Benchmark for Fe2P2O7·2H2O (P21/c)

### Volume
| source | value | notes |
|---|---|---|
| r2SCAN+U | 9.9 Å³/atom | calculated |
| lab | 9.85 Å³/atom | 297 K, diffraction |